Q: What does r²SCAN give for cubic Mo (#229)?
A: The average formation energy E_f for a vacancy set is 3.04 eV.

Q: What does r²SCAN give for the (321) surface of A15 Mo3Al (Pm-3n)?
A: The E_surf is 3.20 J/m2.

Q: What does r²SCAN give for the (111) surface of TmPt7 (Fm-3m)?
A: The E_ads(H) from r2SCAN is -0.66 eV, the ΔE_CO* (r2SCAN) is -1.942 eV and the r²SCAN adsorption energy difference ΔE_H − ΔE_CO is 1.28 eV.

Task: estimate the r²SCAN result for rhombohedral Mg3Ag4In(0001) surface (#166).
Answer: WF 4.31 eV

Experiment gives Hf3SnO8 (alloy, Pbcn) a static permittivity of 13 (dielectric measurement).
Q: What does r²SCAN give for Hf3SnO8 (P1)?
A: The low-frequency dielectric constant is 18.0.

Q: What does r2SCAN, from the Fermi surface give for cubic MnNi7 (#225)?
A: The mean free-carrier plasma frequency ω_pl is 6.35 eV.

As measured, VO2 (P21/c) has a volume of 9.84 Å³/atom (diffraction).
Q: What does HSE06 give for monoclinic VO2 (#5)?
A: The V/N is 11.4 Å3/atom.

Q: What does r²SCAN give for orthorhombic Ag2CuPS4(210) surface (#31)?
A: The E_surf is 0.30 J/m2.

Q: What does the study of a defect (r2SCAN+rVV10, against HSE06's band edges) give for the point defect F_S in tetragonal Rb2US4 (#139)?
A: The formation energy of the defect with the Fermi level at mid-gap, under growth conditions that favour it is 0.33 eV.

Q: What does LDA give for Pt5Ge (C2/m)?
A: The formation energy from the elements is -0.20 eV per atom.

Task: estimate the r2SCAN+rVV10 result for tetragonal ScTaGe (#129).
Answer: calculated density 8.80 g/cc, energy relative to competing phases -1 meV atom⁻¹, cohesive energy per atom 6.22 eV per atom and D(E_F) 0.44 per eV per atom

Task: estimate the HSEsol result for trigonal BiGeTe3 (#162).
Answer: magnetization M 0.00 μB/atom

Task: estimate the HSE06 result for orthorhombic SrPrScO4 (#19).
Answer: calculated density 5.43 g/cc and energy relative to competing phases 22 meV atom⁻¹

Task: estimate the PBEsol result for cubic Ta3Rh(221) surface (#223).
Answer: E_surf 3.11 J/m2

Task: estimate the PBEsol against the same mixture relaxed again result for Y8CN3 (R-3m) (compare: mixture).
Answer: PBEsol energy relative to the mixture of competing phases 18 meV atom⁻¹

Task: estimate the r2SCAN+rVV10 result for tetragonal CuHg2AlTe4 (#121).
Answer: K_0 50 GPa

Task: estimate the r²SCAN result for monoclinic CaTi4N6 (#12).
Answer: V/N 11.6 Å3/atom

Task: estimate the an optimally tuned hybrid (PBE-based, with a spin-orbit correction) result for cubic Mg3ZnO4 (#221).
Answer: calculated band gap indirectness (E_dir − E_g) from the optimally tuned hybrid 1.04 eV

Task: estimate the the study of doping limits (r2SCAN, against HSE06's band edges) result for monoclinic LaBiO4 (#15).
Answer: n-type dopability limit below the conduction-band minimum (CBM) -0.17 eV

Task: estimate the r²SCAN result for orthorhombic CoNiSi(013) surface (#62).
Answer: WF 5.01 eV

Q: What does HSE06 (on a learned potential's structures, which DFT didn't relax again where its forces were small, with any size correction from that potential's own relaxations, and in HSE06's lattice) give for orthorhombic Ni2NbBO6 (#62) (remark: here with no correction for the supercell's size)?
A: The activation energy for oxygen migration by the vacancy mechanism along the most favourable path, calculated with HSE06 is 1.35 eV.

Task: estimate the r2SCAN+rVV10 result for Cd2MnTe3 (P3m1) (face: (0 1 4)).
Answer: mean specific surface energy of the Wulff polyhedron 0.42 J/m2 and flatness of the Wulff construction 1

When Cd3PCl3 (phase not stated) is measured, the optical gap is 2.7 eV (UV-visible absorption).
Task: estimate the DD-RSH-CAM with spin-orbit coupling result for trigonal Cd3PCl3 (#164).
Answer: calculated electronic band gap 3.66 eV

Task: estimate the r2SCAN+D4 result for Sb3TeS2 (P-3m1).
Answer: formation energy from the elements -0.16 eV per atom